Simulation summary

Task: estimate the revTPSS result for SrMoPO2 (P4/mmm) (at 8 GPa).
Answer: calculated band gap 0.00 eV

Task: estimate the r2SCAN result for TaMo15 (Pm-3m) (+0.5% biaxial strain in the (001) plane).
Answer: density of states within about 0.4 eV of the Fermi level 0.567 states/eV per atom, energy relative to the unstrained cell 1.430 meV/atom and mean in-plane stress, positive in tension 2.849 GPa

Task: estimate the r²SCAN+SOC result for NaUO4 (R-3m) (+3.6% biaxial strain in the (0001) plane, other dimensions held).
Answer: density of states within about 0.2 eV of the Fermi level 0.268 states/eV per atom, energy relative to the unstrained cell 33.14 meV/atom and mean in-plane stress, positive in tension 10.02 GPa

Q: What does PET-OMat-S (machine-learned potential) give for Pd8Al (I4/mmm)?
A: The lowest optical phonon at the zone centre (negative if imaginary) is 98.32 cm⁻¹.

Task: estimate the MVS result for Sr2Au3ZnGa4 (P-4m2).
Answer: density of states within about 0.2 eV of the Fermi level 0.389 states/eV per atom

Q: What does HSE06 give for TiNi (P4/nmm)?
A: The calculated band gap is 0.00 eV.
In the lab, TiNi (austenite, Pm-3m) shows a band gap of 0 eV (metallic, no gap).

Q: What does EAM (force field) give for Ta2WMo6 (C2/m)?
A: The bulk modulus is 259 GPa.

Q: What does r2SCAN give for Ba5SrTi4O14 (Amm2)?
A: The volume is 14.1 Å³ per atom.

Q: What does PBEsol give for Hf6ZrTiAs2 (P4/mmm) (remark: doubtful: the cell is unstable against strain in DFT)?
A: The elastic constant C11 is 208.0 GPa, the elastic constant C12 is 52.59 GPa, the elastic constant C13 is 58.94 GPa, the elastic constant C33 is 159.1 GPa and the elastic constant C44 is -30.14 GPa.

Task: estimate the r2SCAN result for CaTi2O4 (Cmcm).
Answer: lattice constant a 3.081 Å, lattice constant b 9.725 Å, lattice constant c 10.05 Å, density 4.406 g/cm³, mean distance to the nearest neighbour 2.048 Å and shortest distance from Ti to its first shell of neighbours 1.966 Å
Experimentally, it has a = 3.136, b = 9.727, c = 9.976 Å (diffraction, on the paper's own axes).

Task: estimate the r²SCAN+rVV10 result for CaPt2GeSi (P4/nmm).
Answer: volume 17.9 Å³ per atom

Task: estimate the M05 result for RaAs2O6 (P-31m).
Answer: calculated band gap 6.20 eV

Task: estimate the MACE-MPA-0 (machine-learned potential) result for SrAu2Ga2 (P4/nmm).
Answer: volume 22.3 Å³ per atom

Task: estimate the rVV10 result for Nb3VSe8 (P-6m2).
Answer: bulk modulus 45 GPa

Task: estimate the SOGGA11 result for Co2NiIr2Al5 (P1) (P1 order) (remark: doubtful: it includes the strain energy of another functional's geometry).
Answer: energy of formation -0.74 eV per atom

Q: What does LDA give for CoGe2 (C2/m) (+1% biaxial strain in the (001) plane)?
A: The density of states within about 0.2 eV of the Fermi level is 0.525 states/eV per atom.

Task: estimate the GW (G0W0 from HSE06) result for Rb2Ag2HfSe4 (C222) (on the lattice of Rb2Ag2HfS4).
Answer: calculated band gap 3.14 eV

Q: What does r2SCAN give for CrVO4 (C2/m)?
A: The mean distance from the Cr site to its 6 nearest neighbours is 1.942 Å.

Q: What does r²SCAN-L give for NbW2S5Se (P3m1)?
A: The density of states within about 0.2 eV of the Fermi level is 0.472 states/eV per atom.

Task: estimate the rSCAN result for Ti3VN4 (Cmmm) (-2.25% biaxial strain in the (001) plane).
Answer: density of states within about 0.2 eV of the Fermi level 0.454 states/eV per atom

Q: What does HSE06 give for Sr3PSb (Pmmn)?
A: The volume is 34.4 Å³ per atom.

Q: What does PET-OMat-S (machine-learned potential) give for Mg4Pt2PdZn (R-3m)?
A: The energy of formation is -0.67 eV per atom.

Task: estimate the LDA result for VFeCoAg (Pmmm) (remark: doubtful).
Answer: orbital moment of the most magnetic element 0.056 μB

Q: What does r2SCAN give for CuCo7 (P-6m2)?
A: The energy of formation is 0.04 eV per atom.

Q: What does GFN1-xTB (tight binding) give for NbMo2S3Se3 (P3m1) (-0.5% uniaxial strain along [1-100]) (remark: doubtful: it relaxed to a cell whose proportions differ from the given one's by over 8%)?
A: The density of states within about 0.2 eV of the Fermi level is 0.509 states/eV per atom, the energy relative to the unstrained cell is 0.134 meV/atom and the uniaxial stress, positive in tension is -0.580 GPa.

Task: estimate the r2SCAN result for InGaBi2 (Pmm2) (on the lattice of InGaSb2).
Answer: calculated band gap 0.00 eV

Task: estimate the r2SCAN result for Ba2YZrO6 (C2/m) (+2.25% biaxial strain in the (010) plane).
Answer: density of states within about 0.2 eV of the Fermi level 0.972 states/eV per atom, energy relative to the unstrained cell 10.52 meV/atom and mean in-plane stress, positive in tension 4.799 GPa

Task: estimate the PBEsol result for Ta4W5 (I4/mmm).
Answer: density of states within about 0.2 eV of the Fermi level 0.565 states/eV per atom, shear modulus (Hill average) 99.38 GPa, Young's modulus (Hill average) 265.3 GPa, elastic constant C11 418.0 GPa, elastic constant C12 202.1 GPa and elastic constant C13 182.7 GPa

Q: What does PBEsol give for Ca2Ir2Al (Immm) (+1.5% uniaxial strain along [001])?
A: The calculated band gap is 0.00 eV.

Task: estimate the LDA result for CaInCl6 (Fm-3m).
Answer: density of states within about 0.2 eV of the Fermi level 1.018 states/eV per atom, shear modulus (Hill average) 8.27 GPa, Young's modulus (Hill average) 22.90 GPa, elastic constant C11 84.18 GPa, elastic constant C12 7.71 GPa and elastic constant C44 0.55 GPa

Q: What does PET-OMat-S (machine-learned potential) give for Ti3Cu2AgS8 (R-3m)?
A: The energy of formation is -0.87 eV per atom.

Task: estimate the PBEsol result for MgTiCuGa (Pmmm).
Answer: lowest optical phonon at the zone centre (negative if imaginary) 77.60 cm⁻¹